First-principles data

compound, symmetry, case, method, remark, result, experimental value
PbZrO3, P4mm, -, GGA-PBE, -, theoretical Eg (direct) 2.684 eV, -
L12 Ni3In, -, -, PET-OMat-S (machine-learned potential), -, wavenumber of the lowest-lying optical phonon at the Brillouin zone centre (negative if imaginary) 130.0 1/cm, -
CuSn3O4, P4mm, -0.8% biaxial strain in the (001) plane, r2SCAN+D3(BJ), -, "near-Fermi-level density of states (DOS, window half-width ≈ 0.2 eV) 0.193 states/eV per atom; strain energy per atom 1.575 meV/atom; mean biaxial stress (tension positive) -1.854 GPa", -
α-W, -, -, AM05, -, "near-Fermi-level density of states (DOS, window half-width ≈ 0.2 eV) 0.440 states/eV per atom; average Fermi velocity 8.290 10⁵ m/s", -
CoCl2, -, "sheet, +1.5% uniaxial strain along a shortest lattice vector, other dimensions held", HSE03, -, maximum atom-resolved spin moment 2.654 Bohr magnetons, -
RuO2, Pa-3, -, GGA-PBE, -, theoretical energy gap 0.00 eV, "RuO2 (rutile, P42/mnm): band gap = 0 eV (metallic, no gap)"
InAlS3, "P6_3/mmc, #194", -0.5% uniaxial strain along [11-20], GGA-PBEsol, -, wavenumber of the lowest-lying optical phonon at the Brillouin zone centre (negative if imaginary) -33.74 1/cm, -
Ni6TlAlN2, P4/mmm, +2.25% biaxial strain in the (001) plane, LDA, -, "near-Fermi-level density of states (DOS, window half-width ≈ 0.2 eV) 0.586 states/eV per atom", -
LaB6, "Pm-3m, #221", at 4 GPa, WC, -, "near-Fermi-level density of states (DOS, window half-width ≈ 0.2 eV) 0.126 states/eV per atom", -
InGaAlSb3, "Cm, #8", -, PET-MAD-S 1.6 (machine-learned potential), -, V/N 31.0 Å³ per atom, -
SbTeI, "P2_1/c, #14", -, optB88-vdW, -, V/N 38.7 Å³ per atom, SbTeI (C2/m): volume = 34.63 Å³/atom (diffraction)
CdSbS2Br, C2/m, -, r²SCAN, -, V/N 25.2 Å³ per atom, "volume = 24.56 Å³/atom (293 K, diffraction)"
MgHgZnS3, P3m1, -, PET-MAD-S 1.6 (machine-learned potential), -, V/N 18.4 Å³ per atom, -
Sb, "P6/mmm, #191", at 1 GPa, LDA (VWN), -, "near-Fermi-level density of states (DOS, window half-width ≈ 0.4 eV) 0.579 states/eV per atom", -
HfMoSi2C4, P3m1, -3% biaxial strain in the (0001) plane, GGA-PBE, doubtful, "near-Fermi-level density of states (DOS, window half-width ≈ 0.2 eV) 0.264 states/eV per atom", -
Cr2MnAs3, "P-3m1, #164", -, GGA-PBEsol, "doubtful: the run may have ended in a false, metastable or unconverged electronic or spin state", E_form -0.07 eV per atom, -
LaPb3, "Pm-3m, #221", on the lattice of LaIn3, GGA-PBEsol, doubtful, average Fermi velocity 5.728 10⁵ m/s, -
Ca2Si, P63/mmc, -, GGA-PBEsol, -, "near-Fermi-level density of states (DOS, window half-width ≈ 0.2 eV) 0.091 states/eV per atom", -
Zr2Al, "I4/mcm, #140", -, GGA-PBEsol, -, V/N 20.4 Å³ per atom, -
AlGaSe3, R32, -, MACE-MPA-0 (machine-learned potential), -, "elastic constant C44 17.02 GPa; isotropic Poisson ratio (VRH) 0.345; vL (polycrystal) 4.351 km s⁻¹; speed of sound (shear waves, polycrystal) 2.116 km s⁻¹; θD from elastic constants 254.3 K", -
TlV3O2F6, "P2_1/c, #14", -, PBE+U, -, maximum atom-resolved spin moment 1.950 Bohr magnetons, -
ordered W0.6Mo0.4C, "Cm, #8", -, SevenNet-0 (machine-learned potential), -, V/N 10.5 Å³ per atom, -
ordered PbS0.5Se0.5, "P-4m2, #115", -, LDA, doubtful: the gap is so narrow that the bands may be inverted, CBM effective mass 0.43 m0, -
K2RbBiI6, "Fm-3m, #225", -, r²SCAN, -, length of lattice vector a 12.96 Å; crystal density 3.457 g/cc; average nearest-neighbour interatomic distance 3.401 Å, -
BaCaTi2O6, "P4/mmm, #123", +0.5% biaxial strain in the (001) plane, GGA-PBEsol, -, V/N 12.0 Å³ per atom, -
ZrO2, P42/nmc, -, rigid-ion Morse (force field), doubtful, B0 303 GPa, "ZrO2 (P21/c): bulk modulus = 187 GPa (single crystal, average of single-crystal elastic constants from Brillouin scattering)"
BiSbSTe2, -, sheet, GGA-PBE, -, average two-dimensional elastic modulus E2D 54.46 N/m, -
Pd3Fe, "Pm-3m, #221", on the lattice of Co3Fe, r²SCAN, -, theoretical energy gap 0.00 eV, "unstrained Pd3Fe (Fm-3m): band gap = 0 eV (a metal, no gap)"
β-Si3N4, "P6_3/m, #176", -, LDA, doubtful: it includes the strain energy of another functional's geometry, structural energy difference relative to the Fd-3m form -68.73 meV/atom, -
wurtzite GaP, -, -, LDA, -, V/N 19.7 Å³ per atom, GaP (F-43m): volume = 20.24 Å³/atom (diffraction)
YScAlN3, Imm2, -, LDA, -, V/N 11.2 Å³ per atom, -
ordered In0.5Ga0.5Te, "R3m, #160", -, PBE+D3(BJ), -, length of lattice vector a 4.198 Å; lattice parameter c 25.54 Å; crystal density 5.622 g/cc; average nearest-neighbour interatomic distance 2.697 Å, -